formula & space group & case & theory & remark & result & lab value \\
\hline
monoclinic Bi2CdO4 & C2/m, monoclinic & - & PBEsol+D3(BJ) & - & harmonic average of the effective mass of holes over crystal directions 0.882 m₀ & - \\
orthorhombic AsF5N2 & Immm, orthorhombic & - & TASK & doubtful & harmonic average of the effective mass of holes over crystal directions 6.228 m₀ & - \\
monoclinic C4Si3 & C2/m, monoclinic & - & DFT-r2SCAN & - & harmonic average of the effective mass of holes over crystal directions 0.433 m₀ & - \\
layered LiCrO2 & R-3m & +1.6% uniaxial strain along [0001] & DFT-r2SCAN & not the ground state & harmonic average of the effective mass of holes over crystal directions 3.586 m₀; maximum local spin moment 2.871 μB; E_strained − E_unstrained 1.197 meV per atom; longitudinal stress in uniaxial tension (+) or compression (−) 3.148 GPa & unstrained LiCrO2 (R-3m): ordered moment 2.68 μB (for Cr, give or take 0.13) \\
trigonal ClPTe & P3m1, trigonal & - & GLLB-SC & - & harmonic average of the effective mass of holes over crystal directions 0.981 m₀ & - \\
wolframite-type GaO4Ta & - & (001) in-plane biaxial strain of +1% & DFT-r2SCAN & doubtful & harmonic average of the effective mass of holes over crystal directions 1.390 m₀ & - \\
Zn4S3Te & Pm & - & DFT-PBEsol & - & harmonic average of the effective mass of holes over crystal directions 0.308 m₀; shear modulus (VRH average) 30.16 GPa; Young's modulus (Voigt–Reuss–Hill average) 78.89 GPa; isotropic Poisson ratio (VRH) 0.308; longitudinal sound speed in the polycrystalline material 4.782 km/s & - \\
triclinic C10H6Cl2N2S2 & P-1, triclinic & - & DFT-r2SCAN & doubtful & harmonic average of the effective mass of holes over crystal directions 7.619 m₀ & - \\